DFT results

DFT-PBE run on RuNiSi in F-43m finished: lowest optical phonon frequency at Γ (imaginary shown as negative) = 209.2 1/cm
DFT-PBEsol run on GeSe, sheet, +0.75% uniaxial strain along a shortest lattice vector finished: lowest optical phonon frequency at Γ (imaginary shown as negative) = 63.38 1/cm
SevenNet-0 (machine-learned potential) run on CoPtNi₂Si₄ in Pm finished: lowest optical phonon frequency at Γ (imaginary shown as negative) = 90.00 1/cm
SevenNet-l3i5 (machine-learned potential) run on Cr₂FeRuN in P4/mmm finished: lowest optical phonon frequency at Γ (imaginary shown as negative) = -167.5 1/cm
PET-OMat-S (machine-learned potential) run on ordered PbS₀.₅Te₀.₅ in P3m1 finished: lowest optical phonon frequency at Γ (imaginary shown as negative) = 32.15 1/cm
PET-OMat-S (machine-learned potential) run on ordered Si₀.₅Sn₀.₅ in R-3m finished: lowest optical phonon frequency at Γ (imaginary shown as negative) = 48.52 1/cm
BLYP run on α-MoB₂, biaxial ε_∥ = -1%, (0001) plane finished: lowest optical phonon frequency at Γ (imaginary shown as negative) = 243.8 1/cm
PBE+D3(BJ) run on wurtzite AlN in P6₃mc, biaxial ε_∥ = +1.6%, (10-10) plane finished: lowest optical phonon frequency at Γ (imaginary shown as negative) = 231.8 1/cm, mean electronic dielectric constant ε_∞ = 4.551 [measured: unstrained AlN (P63mc): electronic permittivity 4.6]
Tersoff (force field) run on ordered Si₀.₁₂₅Ge₀.₈₇₅ in Amm2, +1% strain applied along the [010] axis finished: lowest optical phonon frequency at Γ (imaginary shown as negative) = 109.7 1/cm
Stillinger-Weber (force field) run on ordered Cd₀.₂₅Zn₀.₂₅Hg₀.₅Te in P-42m finished: lowest optical phonon frequency at Γ (imaginary shown as negative) = 56.28 1/cm
PET-MAD-S 1.6 (machine-learned potential) run on HfSi₃C₂Ge₂ in P3m1 finished: lowest optical phonon frequency at Γ (imaginary shown as negative) = 53.27 1/cm
PET-OMat-S (machine-learned potential) run on ordered Ta₀.₅Nb₀.₅O₂ in Cmmm finished: lowest optical phonon frequency at Γ (imaginary shown as negative) = 95.26 1/cm
DFT-PBEsol run on ordered Cd₀.₅Zn₀.₅O in P-4m2, -0.75% strain applied along the [100] axis finished: lowest optical phonon frequency at Γ (imaginary shown as negative) = 91.33 1/cm
CHGNet 0.3.0 (machine-learned potential) run on LaCoO2Se in Pmm2 (remark: doubtful: it relaxed to a cell whose proportions differ from the given one's by over 8%) finished: lowest optical phonon frequency at Γ (imaginary shown as negative) = 44.37 1/cm
DFT-PBE run on CdPbS₂ in P3m1 finished: lowest optical phonon frequency at Γ (imaginary shown as negative) = 23.58 1/cm
PET-OMat-S (machine-learned potential) run on Cd5ZnS5Se in P31m finished: lowest optical phonon frequency at Γ (imaginary shown as negative) = 44.68 1/cm
EAM (force field) run on CsCl-type CoAl, biaxial ε_∥ = +0.5%, (110) plane finished: lowest optical phonon frequency at Γ (imaginary shown as negative) = 358.6 1/cm
DFT-PBEsol run on 4H-SiC, +2% strain along [11-20], no Poisson relaxation finished: lowest optical phonon frequency at Γ (imaginary shown as negative) = 186.7 1/cm
PET-OMat-S (machine-learned potential) run on Pt₃NiGe₂Si₂ in Pm finished: lowest optical phonon frequency at Γ (imaginary shown as negative) = 43.70 1/cm
SevenNet-l3i5 (machine-learned potential) run on LaLuAl2O6 in P21/c finished: lowest optical phonon frequency at Γ (imaginary shown as negative) = -89.58 1/cm
DFT-PBEsol run on CaPbZr₂O₆ in I-42m finished: lowest optical phonon frequency at Γ (imaginary shown as negative) = -138.5 1/cm
PET-OMAD-S (machine-learned potential) run on hexagonal close-packed Mg, biaxial ε_∥ = -1.6%, (11-20) plane finished: lowest optical phonon frequency at Γ (imaginary shown as negative) = 135.5 1/cm
GFN1-xTB (tight binding) run on wurtzite InN in P63mc, -1.5% uniaxial strain along [0001] finished: lowest optical phonon frequency at Γ (imaginary shown as negative) = 66.81 1/cm
PET-OMAD-S (machine-learned potential) run on HfZrO4 in Cmmm finished: lowest optical phonon frequency at Γ (imaginary shown as negative) = 25.51 1/cm
PET-OMAD-S (machine-learned potential) run on In₃PAs₂ in Imm2 finished: lowest optical phonon frequency at Γ (imaginary shown as negative) = 52.31 1/cm
DFT-PBEsol run on Na₂SbNbO₆ in P4/mmm finished: lowest optical phonon frequency at Γ (imaginary shown as negative) = -126.3 1/cm
DFT-PBEsol run on CuGaSSe in Pmm2 finished: lowest optical phonon frequency at Γ (imaginary shown as negative) = 65.88 1/cm
PET-MAD-S 1.6 (machine-learned potential) run on C11b MoSi₂, -1.2% strain applied along the [001] axis finished: lowest optical phonon frequency at Γ (imaginary shown as negative) = 273.1 1/cm
DFT (LDA) run on ordered CdSe₀.₅Te₀.₅ in P3m1, at 4 GPa finished: lowest optical phonon frequency at Γ (imaginary shown as negative) = 10.54 1/cm
DFT-PBEsol run on ordered PbZr₀.₅Ti₀.₅O₃ in P4mm finished: lowest optical phonon frequency at Γ (imaginary shown as negative) = 40.16 1/cm, mean electronic dielectric constant ε_∞ = 6.542, direction-averaged n(0) = 2.558, n_e − n_o = -0.085 [measured: PbZr0.5Ti0.5O3 (alloy, P4mm): refractive index 2.54 (film, ellipsometry at 633 nm); PbZr0.5Ti0.5O3 (perovskite, P4mm): electronic permittivity 5.64 (film, spectroscopic ellipsometry)]
MACE-MPA-0 (machine-learned potential) run on ordered In₀.₅Ga₀.₅CuO₂ in P-3m1 finished: lowest optical phonon frequency at Γ (imaginary shown as negative) = 44.72 1/cm
MACE-MPA-0 (machine-learned potential) run on ordered Cd₀.₅Zn₀.₅Ge₂O₅ in Amm2 finished: lowest optical phonon frequency at Γ (imaginary shown as negative) = 75.31 1/cm